GFN1-xTB (tight binding) gives B2NP (space group #187) (remark: doubtful: it relaxed to a cell whose proportions differ from the given one's by over 8%) an arithmetic mean of the Voigt and Reuss shear moduli of 15.79 GPa, a Hill-averaged Young's modulus of 45.14 GPa, a second-order elastic constant C11 of 398.9 GPa, a second-order elastic constant C12 of 395.9 GPa, a second-order elastic constant C13 of 11.92 GPa and a second-order elastic constant C33 of 29.66 GPa. PBE predicts that plattnerite (PbO2) has an arithmetic mean of the Voigt and Reuss shear moduli of 42.83 GPa, a Hill-averaged Young's modulus of 114.0 GPa, a second-order elastic constant C11 of 121.8 GPa, a second-order elastic constant C12 of 93.61 GPa, a second-order elastic constant C13 of 98.66 GPa and a second-order elastic constant C33 of 233.8 GPa. PBE predicts that ZrGeO4 (space group #13) has an arithmetic mean of the Voigt and Reuss shear moduli of 45.43 GPa, a Hill-averaged Young's modulus of 124.8 GPa, a Poisson's ratio (Hill) of 0.373, a longitudinal sound speed in the polycrystalline material of 6.719 km s⁻¹ and a polycrystalline transverse sound velocity of 3.023 km s⁻¹. In experiments on HgTe (F-43m), the shear modulus is 14.7 GPa and the Young's modulus is 39.4 GPa (290 K, Hill average from single-crystal stiffnesses). In experiments on HgTe (sphalerite, F-43m), the Debye temperature is 142 K (0 K). LDA gives wurtzite HgTe (space group P63mc) an arithmetic mean of the Voigt and Reuss shear moduli of 11.74 GPa, a Hill-averaged Young's modulus of 32.92 GPa, a second-order elastic constant C33 of 81.84 GPa, a second-order elastic constant C44 of 10.41 GPa, a polycrystalline transverse sound velocity of 1.184 km s⁻¹ and a θD from the mean sound velocity of 125.0 K. EAM (force field) predicts that L12 TiNi3 has an arithmetic mean of the Voigt and Reuss shear moduli of 60.05 GPa, a Hill-averaged Young's modulus of 157.8 GPa, a second-order elastic constant C11 of 183.9 GPa, a second-order elastic constant C12 of 119.5 GPa, a second-order elastic constant C44 of 91.02 GPa and a Poisson's ratio (Hill) of 0.314. PET-OMat-S (machine-learned potential) gives iron copper silicide (FeCuSi4) (space group #166) an arithmetic mean of the Voigt and Reuss shear moduli of 38.87 GPa, a Hill-averaged Young's modulus of 106.4 GPa, a second-order elastic constant C11 of 193.6 GPa, a second-order elastic constant C12 of 111.2 GPa, a second-order elastic constant C13 of 111.8 GPa and a second-order elastic constant C33 of 161.4 GPa. PBEsol gives B1 MgS an arithmetic mean of the Voigt and Reuss shear moduli of 55.19 GPa, a Hill-averaged Young's modulus of 134.3 GPa, a second-order elastic constant C11 of 154.1 GPa, a second-order elastic constant C12 of 41.48 GPa and a second-order elastic constant C44 of 54.45 GPa. PET-OMat-S (machine-learned potential) predicts that tin lead silicide (Sn4PbSi3) (space group #25) has an arithmetic mean of the Voigt and Reuss shear moduli of 20.45 GPa, a Hill-averaged Young's modulus of 53.09 GPa, a Poisson's ratio (Hill) of 0.298, a longitudinal sound speed in the polycrystalline material of 3.696 km s⁻¹, a polycrystalline transverse sound velocity of 1.983 km s⁻¹ and a θD from the mean sound velocity of 210.8 K. PET-OMat-S (machine-learned potential) gives hafnium molybdenum nitride (HfMoN2) (space group #164) an arithmetic mean of the Voigt and Reuss shear moduli of 155.1 GPa, a Hill-averaged Young's modulus of 391.4 GPa, a second-order elastic constant C11 of 411.2 GPa, a second-order elastic constant C12 of 114.4 GPa, a second-order elastic constant C13 of 237.5 GPa and a second-order elastic constant C33 of 574.0 GPa. MACE-MPA-0 (machine-learned potential) predicts that L12 Fe3Ni (space group Pm-3m) (remark: doubtful: the cell is unstable against strain in DFT) has an arithmetic mean of the Voigt and Reuss shear moduli of 46.29 GPa, a Hill-averaged Young's modulus of 124.3 GPa, a second-order elastic constant C11 of 152.0 GPa, a second-order elastic constant C12 of 121.2 GPa, a second-order elastic constant C44 of 92.61 GPa and a Poisson's ratio (Hill) of 0.343. r2SCAN gives Ga2InP2Sb (space group #156) an arithmetic mean of the Voigt and Reuss shear moduli of 38.12 GPa, a Hill-averaged Young's modulus of 95.52 GPa, a second-order elastic constant C11 of 119.1 GPa, a second-order elastic constant C12 of 38.91 GPa, a second-order elastic constant C13 of 31.21 GPa and a second-order elastic constant C33 of 139.4 GPa. MACE-MPA-0 (machine-learned potential) gives Sn2Ge5Si5 (space group #156) an arithmetic mean of the Voigt and Reuss shear moduli of 32.26 GPa, a Hill-averaged Young's modulus of 83.83 GPa, a second-order elastic constant C11 of 114.2 GPa, a second-order elastic constant C12 of 47.27 GPa, a second-order elastic constant C13 of 42.92 GPa and a second-order elastic constant C33 of 133.1 GPa. optB88-vdW gives SiSn (space group P63mc) an arithmetic mean of the Voigt and Reuss shear moduli of 36.33 GPa, a Hill-averaged Young's modulus of 89.42 GPa, a second-order elastic constant C11 of 109.7 GPa, a second-order elastic constant C12 of 33.37 GPa, a second-order elastic constant C13 of 21.53 GPa and a second-order elastic constant C33 of 126.1 GPa. PET-MAD-S 1.6 (machine-learned potential) predicts that GaPO4 (space group I-4) has an arithmetic mean of the Voigt and Reuss shear moduli of 20.32 GPa, a Hill-averaged Young's modulus of 48.42 GPa, a second-order elastic constant C11 of 59.22 GPa, a second-order elastic constant C12 of -10.06 GPa, a second-order elastic constant C13 of 23.21 GPa and a second-order elastic constant C33 of 59.31 GPa. MACE-MPA-0 (machine-learned potential) gives LiAgTa2O6 (space group R3) an arithmetic mean of the Voigt and Reuss shear moduli of 64.81 GPa, a Hill-averaged Young's modulus of 163.1 GPa, a second-order elastic constant C11 of 208.7 GPa, a second-order elastic constant C12 of 60.91 GPa, a second-order elastic constant C13 of 69.02 GPa and a second-order elastic constant C33 of 197.4 GPa. PET-OMat-S (machine-learned potential) gives Cd2Zn2S3Se (space group #156) an arithmetic mean of the Voigt and Reuss shear moduli of 22.06 GPa, a Hill-averaged Young's modulus of 58.49 GPa, a second-order elastic constant C11 of 84.32 GPa, a second-order elastic constant C12 of 42.40 GPa, a second-order elastic constant C13 of 35.94 GPa and a second-order elastic constant C33 of 107.9 GPa. SevenNet-0 (machine-learned potential) predicts that lutetium silver gallium oxide (LuAg2GaO4) (space group #12) has an arithmetic mean of the Voigt and Reuss shear moduli of 32.94 GPa, a Hill-averaged Young's modulus of 90.68 GPa, a Poisson's ratio (Hill) of 0.377, a longitudinal sound speed in the polycrystalline material of 4.663 km s⁻¹, a polycrystalline transverse sound velocity of 2.075 km s⁻¹ and a θD from the mean sound velocity of 287.7 K. Measurements on Ir (Fm-3m) find a longitudinal speed of sound of 5.444 km/s (298 K, quasi-isotropic). Measurements on Ir (fcc, Fm-3m) find a shear modulus of 210 GPa (293 K), a Young's modulus of 527 GPa (293 K, dynamic), a Poisson's ratio of 0.26 (298 K, annealed) and a transverse speed of sound of 3050 m/s, or 3.05 km/s. GFN1-xTB (tight binding) gives hcp Ir (space group #194) an arithmetic mean of the Voigt and Reuss shear moduli of 68.38 GPa, a Hill-averaged Young's modulus of 185.1 GPa, an energy relative to fcc of 64.97 meV/atom, a Poisson's ratio (Hill) of 0.353, a longitudinal sound speed in the polycrystalline material of 3.815 km s⁻¹ and a polycrystalline transverse sound velocity of 1.816 km s⁻¹. As measured, SnTe (Fm-3m) has a shear modulus of 19.7 GPa (ultrasonic pulse echo), a Young's modulus of 51.2 GPa (ultrasonic pulse echo), a C11 of 112.5 GPa (298 K), a C12 of 2.1 GPa (298 K), a C44 of 11.72 GPa (298 K) and a Poisson's ratio of 0.267 (isotropic average of measured elastic constants). PBE gives rock-salt SnTe an arithmetic mean of the Voigt and Reuss shear moduli of 27.39 GPa, a Hill-averaged Young's modulus of 67.15 GPa, a second-order elastic constant C11 of 116.1 GPa, a second-order elastic constant C12 of 3.16 GPa, a second-order elastic constant C44 of 16.10 GPa and a Poisson's ratio (Hill) of 0.226. PBEsol gives B20 CoGe an arithmetic mean of the Voigt and Reuss shear moduli of 88.13 GPa, a Hill-averaged Young's modulus of 228.6 GPa, a second-order elastic constant C11 of 290.2 GPa, a second-order elastic constant C12 of 136.6 GPa and a second-order elastic constant C44 of 96.62 GPa. PET-OMat-S (machine-learned potential) gives CoCu4 (space group P-1) an arithmetic mean of the Voigt and Reuss shear moduli of 56.70 GPa, a Hill-averaged Young's modulus of 151.1 GPa, a Poisson's ratio (Hill) of 0.332, a longitudinal sound speed in the polycrystalline material of 5.019 km s⁻¹, a polycrystalline transverse sound velocity of 2.517 km s⁻¹ and a θD from the mean sound velocity of 371.1 K. MACE-MPA-0 (machine-learned potential) gives Mg3PdCu8 (space group P-4m2) an arithmetic mean of the Voigt and Reuss shear moduli of 44.30 GPa, a Hill-averaged Young's modulus of 115.1 GPa, a second-order elastic constant C11 of 159.5 GPa, a second-order elastic constant C12 of 57.75 GPa, a second-order elastic constant C13 of 71.62 GPa and a second-order elastic constant C33 of 140.9 GPa. PET-OMAD-S (machine-learned potential) predicts that gallium indium nitride (GaIn2N3) (space group #164) has an arithmetic mean of the Voigt and Reuss shear moduli of 91.12 GPa, a Hill-averaged Young's modulus of 234.2 GPa, a second-order elastic constant C11 of 307.9 GPa, a second-order elastic constant C12 of 145.3 GPa, a second-order elastic constant C13 of 89.15 GPa and a second-order elastic constant C33 of 370.2 GPa. PET-OMAD-S (machine-learned potential) predicts that Zn4GeSi3N8 (space group #81) has an arithmetic mean of the Voigt and Reuss shear moduli of 108.7 GPa, a Hill-averaged Young's modulus of 274.9 GPa, a second-order elastic constant C11 of 288.3 GPa, a second-order elastic constant C12 of 144.7 GPa, a second-order elastic constant C13 of 153.6 GPa and a second-order elastic constant C33 of 276.4 GPa.